We ran r2SCAN+rVV10 on Sn3TiSb5 (space group C2/m, monoclinic) and found that its V/N is 27.1 Å3/atom. We ran DFT-r2SCAN on Ti3P-type Ta3Ge and found that its V/N is 17.2 Å3/atom. When ZrY2GeSe6 (space group P2/c, monoclinic) is calculated with r2SCAN+rVV10, the V/N is 27.4 Å3/atom. We ran r2SCAN+rVV10 on Zr3PbO2 (space group P6_3/mmc, hexagonal) and found that its V/N is 15.8 Å3/atom. We ran r2SCANh on cubic Y2O3 (space group Ia-3) and found that its V/N is 14.9 Å3/atom. When it is measured, the volume is 14.87 Å³/atom (diffraction). We ran r2SCAN+U+rVV10 on VAgNO5 (space group P-1, triclinic) and found that its V/N is 12.1 Å3/atom. We ran r2SCAN+rVV10 on InZnTe (space group P-3m1, trigonal) and found that its V/N is 31.0 Å3/atom. When Fe3Si5 (space group I4/mcm, tetragonal) (spin polarization neglected) is calculated with DFT-r2SCAN, the V/N is 12.6 Å3/atom. When Sn4Rh4CoFeTi4 (space group P-42m, tetragonal) is calculated with DFT-r2SCAN, the V/N is 16.8 Å3/atom. When Sr2Co2ScN3 (space group C2/m) is calculated with DFT-r2SCAN, the V/N is 16.0 Å3/atom. We ran DFT-r2SCAN on Be8MgC3N2 (space group I-4m2, tetragonal) and found that its V/N is 7.4 Å3/atom. We ran DFT-r2SCAN on MgTiWO6 (space group P3) and found that its V/N is 10.7 Å3/atom. We ran DFT-r2SCAN on GaBa2Se3 (space group C2, monoclinic) and found that its V/N is 35.4 Å3/atom. When Cu4SO4Te (space group P1, triclinic) is calculated with r2SCAN+rVV10, the V/N is 13.7 Å3/atom. We ran r2SCAN+rVV10 on MoGaSbSe5 (space group P-3, trigonal) and found that its V/N is 24.4 Å3/atom. We ran r2SCAN+rVV10 on Sb3Te5 (space group P-3m1, trigonal) and found that its V/N is 32.8 Å3/atom. When Rh3La4Se (space group R-3m, rhombohedral) is calculated with DFT-r2SCAN, the V/N is 26.6 Å3/atom. We ran DFT-r2SCAN on NaInPo2 (space group R-3m) and found that its V/N is 33.1 Å3/atom. We ran r2SCAN+U on Cu2YLiAs2 (space group P-3m1, trigonal) and found that its V/N is 16.5 Å3/atom. We ran r2SCANh on bixbyite In2O3 (space group Ia-3) and found that its V/N is 13.0 Å3/atom. In experiments on it, the volume is 12.94 Å³/atom (diffraction). When ZrSi2N4 (space group P6_1, hexagonal) is calculated with DFT-r2SCAN, the V/N is 12.0 Å3/atom. We ran DFT-r2SCAN on BP3N6 (space group C2, monoclinic) and found that its V/N is 9.7 Å3/atom. When TaSr3O5 (space group Immm, orthorhombic) is calculated with DFT-r2SCAN, the V/N is 15.7 Å3/atom. We ran r2SCAN+U on YCoB2O6 (space group R-3, rhombohedral) and found that its V/N is 9.7 Å3/atom.